Calculated properties

V3W5 (Im-3m, No. 229), -0.75% biaxial strain in the (110) plane by HSE06 -> calculated bandgap 0.00 eV
Cl2O2Sr2Zn (I4/mmm, No. 139) by PBEsol+SOC -> calculated bandgap 1.64 eV; vs experiment: band gap 3.66 eV (powder, 295 K, diffuse reflectance)
MnBeZn2O4 (I-42m), -2.4% uniaxial strain along [110], other dimensions held by CAM-B3LYP -> calculated bandgap 5.52 eV
CaMgYWO6 (Cm) by HSE06 -> formation energy per atom -2.69 eV atom⁻¹
B7N2P4As (R3m) by PET-OMat-S (machine-learned potential) -> formation energy per atom -0.18 eV atom⁻¹
Ga3InP3Sb (P3m1, No. 156), -1.6% biaxial strain in the (11-20) plane by r²SCAN+D3(BJ)-ATM+SOC -> mean atomic volume 22.9 Å³ per atom
P2ScTi (I41/amd, No. 141) by PET-OMAD-S (machine-learned potential) (remark: without LO-TO splitting) -> highest-frequency Γ mode without LO–TO splitting 413 cm-1
Al4SiGe3P4 (Cm), +1% biaxial strain in the (001) plane by HSE06 -> calculated bandgap 1.18 eV
ordered W0.8Mo0.2 (Fmmm, No. 69), +1.6% uniaxial strain along [010] by EAM (force field) (remark: without LO-TO splitting) -> highest-frequency Γ mode without LO–TO splitting 255 cm-1
AlLa2 (P4/mmm, No. 123) by HSE06 -> formation energy per atom -0.27 eV atom⁻¹
Au3NbSe4 (P-43m, No. 215) by r²SCAN -> lowest Γ-point phonon frequency excluding acoustic modes (imaginary reported as negative) 28.20 cm-1
Ca6Se8Zr (Fm-3m, No. 225), +2.4% biaxial strain in the (111) plane by PBEsol (remark: without LO-TO splitting) -> highest-frequency Γ mode without LO–TO splitting 253 cm-1
CaI6Th (C2/m, No. 12) by r²SCAN+D4 -> mean atomic volume 45.2 Å³ per atom
Sc2BiSbO8 (Immm) by r²SCAN -> lowest Γ-point phonon frequency excluding acoustic modes (imaginary reported as negative) 81.51 cm-1
S2SeSn4Te (Cm, No. 8) by r²SCAN -> compression modulus 27 GPa
TaNbCu3Ru3 (P4mm) by PET-OMAD-S (machine-learned potential) -> Hill shear modulus 77.04 GPa, aggregate Young's modulus Y (VRH) 205.3 GPa, C11 277.0 GPa, C12 169.1 GPa, C13 178.1 GPa, C33 238.7 GPa
GaNi3Si2 (P6/mmm, No. 191) by r²SCAN -> bulk resistivity at room temperature 11.9 μΩ cm
GeLu2MgO6 (R3, No. 146) by SevenNet-0+D3(BJ) (machine-learned potential) -> Hill shear modulus 73.07 GPa, aggregate Young's modulus Y (VRH) 185.2 GPa, C11 292.6 GPa, C12 139.9 GPa, C13 72.81 GPa, C33 144.8 GPa
In5PdZr (P4/mmm, No. 123) by mBEEF -> N(E) within ~0.2 eV of EF 0.409 states/eV per atom
body-centered cubic W, +2.25% uniaxial strain along [110] by HSE06 -> N(E) within ~0.2 eV of EF 0.303 states/eV per atom, average electron speed at the Fermi level 9.913 10⁵ m/s
Ag3AsS4 (I-42m, No. 121) by r²SCAN -> formation energy per atom -0.16 eV atom⁻¹
Hf3PdRu2 (P4/mmm, No. 123) by SevenNet-l3i5 (machine-learned potential) -> formation energy per atom -0.75 eV atom⁻¹
LiNbO2 (P63/mmc, No. 194) by r²SCAN -> mean atomic volume 9.5 Å³ per atom; vs experiment: volume 9.66 Å³/atom (diffraction)
LaTiN2 (R-3m) by PBEsol -> product of resistivity and electron mean free path, averaged over directions 11.98 10⁻¹⁶ Ω m², ρ0λ within the basal plane 12.20 10⁻¹⁶ Ω m², ρλ along the c-axis 11.58 10⁻¹⁶ Ω m², VRH Poisson's ratio 0.247, speed of sound (longitudinal, polycrystalline) 7.049 km/s, shear sound speed (polycrystalline) 4.085 km/s